We ran r2SCAN+D3(BJ) on ordered SnS0.5Se0.75Te0.75 (P3m1) (with the lattice vectors of Pt4S2Se3Te3) and found that its mean nearest-neighbour distance is 2.687 Å and its mean bond length between the Sn site and its 6 nearest neighbours is 2.702 Å.
When zinc-blende BP (F-43m) is calculated with PBE0@PBE, the calculated minimum vertical band gap is 4.976 eV. When BP (F-43m) is measured, the smallest direct gap is 4.25 eV (film, photo- and electroreflectance).
When PTe3Zn (R-3) is calculated with rev-vdW-DF2, the m_e* is 0.16 m0.
We ran B3LYP on ordered Ga0.25Al0.75N (Cm) and found that its calculated band-gap energy is 5.38 eV. In experiments on Ga0.25Al0.75N (alloy, wurtzite, P63mc), the band gap is 5.25 eV (film, 300 K, deep-UV photoluminescence).
When FeRhSc (Imma) (under biaxial strain of +3% in the (001) plane) is calculated with PW91, the magnetic moment per atom is 0.81 Bohr magnetons per atom.
When C2O6Sn (C2) is calculated with PBEsol, the calculated minimum vertical band gap is 3.236 eV.
We ran PBEsol on Hf2N5Nb2Zr (Immm) (under biaxial strain of +1.5% in the (001) plane) and found that its maximum first-shell bond length around nitrogen is 2.260 Å and its lattice strain perpendicular to the (001) planes is -1.202 %.
When CdHgSTe (P3m1) (-1.2% uniaxial strain along [0001]) is calculated with AM05, the calculated band-gap energy is 0.00 eV.
When AlBGaN3 (P3m1) is calculated with LDA, the cell volume per atom is 9.1 Å^3/atom.
We ran LDA on AgNi2Sn (F-43m) and found that its D(E) averaged from about 0.2 eV below to about 0.2 eV above E_F is 0.553 states/eV per atom and its Fermi velocity averaged over the Fermi surface is 6.299 10⁵ m/s.
We ran PET-OMat-S (machine-learned potential) on BaF6Te (Fdd2) (+2% uniaxial strain parallel to [010]) and found that its ΔE vs. the undeformed cell is 0.245 meV/atom and its stress along the uniaxial loading direction (positive for tension) is 0.389 GPa.
We ran PBE on CoCu3Ni2 (Pmmm) (-2% uniaxial strain parallel to [010]) and found that its maximum first-shell bond length around copper is 2.636 Å and its average transverse strain is 0.846 %.